orthorhombic Eu3In2P4 (#58) by DFT-LDA => heat of formation -0.94 eV atom⁻¹
FeB-type ZrSi by r2SCAN+rVV10 => atomisation energy per atom 6.40 eV atom⁻¹
FeB-type YPt by r2SCANh => lattice parameter a 7.044 Å, cell length b 4.494 Å, cell length c 5.560 Å
antifluorite Mg2Si by SCAN => νTO(Γ) 289 cm^-1; vs observed: zone-centre TO phonon 271 cm⁻¹ (300 K, dispersive Fourier reflection spectroscopy)
Ruddlesden-Popper Sr2TiO4, r2SCAN-optimized structure by mTASK => calculated band gap 3.06 eV; vs observed: band gap 3.52 eV (powder, 295 K, diffuse reflectance)
orthorhombic Ba3Gd2P4S16 (#60) by r2SCAN+D4 => atomic volume 25.0 Å³ per atom; vs observed: volume 24.87 Å³/atom (293 K, diffraction)
xenotime YPO4 (#141), r2SCAN-optimized structure by PBE0 => calculated smallest valence-to-conduction band separation at the same k-point 8.79 eV; vs observed: optical gap 8.55 eV (powder, 7 K, exciton peak in VUV luminescence excitation spectrum)
YCrO4 (I41/amd) by revPBE => atomic volume 13.8 Å³ per atom; vs observed: volume 13.17 Å³/atom (diffraction)
monoclinic BiCdO2Cl (#11), r2SCAN+rVV10 optimized structure by an optimally tuned hybrid with spin-orbit coupling => calculated smallest valence-to-conduction band separation at the same k-point 4.66 eV
rock-salt ZrN (Fm-3m) by GGA-PBEsol => lattice parameter a 4.552 Å; vs observed: a = 4.56 Å (NaCl type)
C15 LaRh2 by PBE0 => heat of formation -0.86 eV atom⁻¹
monoclinic ErCl3 (#12) by GGA-PBE => atomic volume 35.3 Å³ per atom
tetragonal BaTiO3 (P4mm) by BLYP => lattice parameter a 3.970 Å, cell length c 4.567 Å; vs observed: a = 3.989, c = 4.029 Å (tetragonal perovskite type)
α-BiTaO4 by r2SCAN+rVV10 => heat of formation -2.48 eV atom⁻¹
tetragonal BaMoO4 by PBE0 => lattice parameter a 5.620 Å, cell length c 12.788 Å; vs observed: a = 5.584, c = 12.822 Å (scheelite, tetragonal, 300 K, powder XRD)
delafossite CoPdO2 by HSE06+D3 => lattice parameter a 2.801 Å, cell length c 17.539 Å; vs observed: a = 2.831, c = 17.746 Å (delafossite 3R, hexagonal setting, powder X-ray diffraction)